Simulation summary

We ran PET-OMAD-S+D3(BJ) (machine-learned potential) on GaAl4AsSb4 (Imm2) and found that its average volume per atom is 26.8 Å³/atom. We ran HSE06+D3(BJ) on W3S2Se2Te2 (P3m1) (-3% biaxial strain in the (0001) plane) and found that its average volume per atom is 19.0 Å³/atom. When C6H8N2 (P21/c) (at 4.5 GPa) is calculated with r²SCAN+D3(BJ), the average volume per atom is 7.1 Å³/atom. In experiments on C6H8N2 (P21/c) at ambient pressure, the volume is 9.21 Å³/atom (296 K, diffraction). When Sr2MgRhO6 (R-3) is calculated with r²SCAN, the average volume per atom is 12.1 Å³/atom. We ran r²SCAN on Ag9Cu (P4/m) (+1.5% biaxial strain in the (100) plane) and found that its average volume per atom is 16.9 Å³/atom. We ran LDA on PtCuGaAl (F-43m) and found that its average volume per atom is 13.4 Å³/atom. We ran HSE06 on Mo3Rh2Cu3 (R32) and found that its average volume per atom is 13.8 Å³/atom. When NiAg5In4 (C2/m) is calculated with PBEsol, the average volume per atom is 20.0 Å³/atom. When Sr2PtIn3Ga4 (P-4m2) is calculated with optB88-vdW, the average volume per atom is 24.4 Å³/atom. When Sb4S2TeSeCl4 (Cm) is calculated with r²SCAN+D3(BJ), the average volume per atom is 28.7 Å³/atom. We ran TM on Ag2Cu2TiS4 (I-42m) and found that its average volume per atom is 19.4 Å³/atom. We ran PBEsol on ZrTiIr4Cu2 (P4/mmm) and found that its average volume per atom is 14.2 Å³/atom. We ran PBEsol on Lu2NiIrAl4 (Amm2) (+3% biaxial strain in the (010) plane) and found that its average volume per atom is 17.7 Å³/atom. When O1-NiO2 (+1.6% uniaxial strain along [1-100]) is calculated with LDA (remark: doubtful: it relaxed to a cell whose proportions differ from the given one's by over 8%), the average volume per atom is 9.3 Å³/atom. We ran rSCAN on MoCuAl2 (P4/mmm) (+1.2% biaxial strain in the (100) plane) and found that its average volume per atom is 14.0 Å³/atom. When Ag2SbGaTe4 (Aem2) is calculated with PBEsol, the average volume per atom is 32.9 Å³/atom. When La2Te2S (R-3m) (+3% biaxial strain in the (0001) plane) is calculated with r²SCAN+D4, the average volume per atom is 37.0 Å³/atom. We ran optPBE-vdW on ScGe2BiTe5 (R3m) and found that its average volume per atom is 32.0 Å³/atom. When CsHg (P-1) is calculated with MACE-MPA-0 (machine-learned potential), the average volume per atom is 52.1 Å³/atom. We ran EAM (force field) on CoNi4Al5 (P3m1) (-2.4% biaxial strain in the (0001) plane) (remark: doubtful: it relaxed to a cell whose proportions differ from the given one's by over 8%) and found that its average volume per atom is 13.2 Å³/atom. When CsCuBr3 (I4/mmm) (+0.8% uniaxial strain along [001]) is calculated with HSE06, the average volume per atom is 33.3 Å³/atom. When unstrained CsCuBr3 (C2221) is measured, the volume is 30.98 Å³/atom (diffraction). When ZrPt2Se6 (C2/m) is calculated with PET-MAD-S 1.6+D3(BJ) (machine-learned potential), the average volume per atom is 22.4 Å³/atom. When CoNi5Cu4 (P4/mmm) (-0.8% uniaxial strain along [100]) is calculated with PBEsol, the average volume per atom is 10.7 Å³/atom. When 4H-Ag (P63/mmc) (-1% uniaxial strain along [0001]) is calculated with EAM (force field), the average volume per atom is 17.0 Å³/atom. As measured, unstrained Ag (P63/mmc) has a volume of 18.04 Å³/atom (diffraction).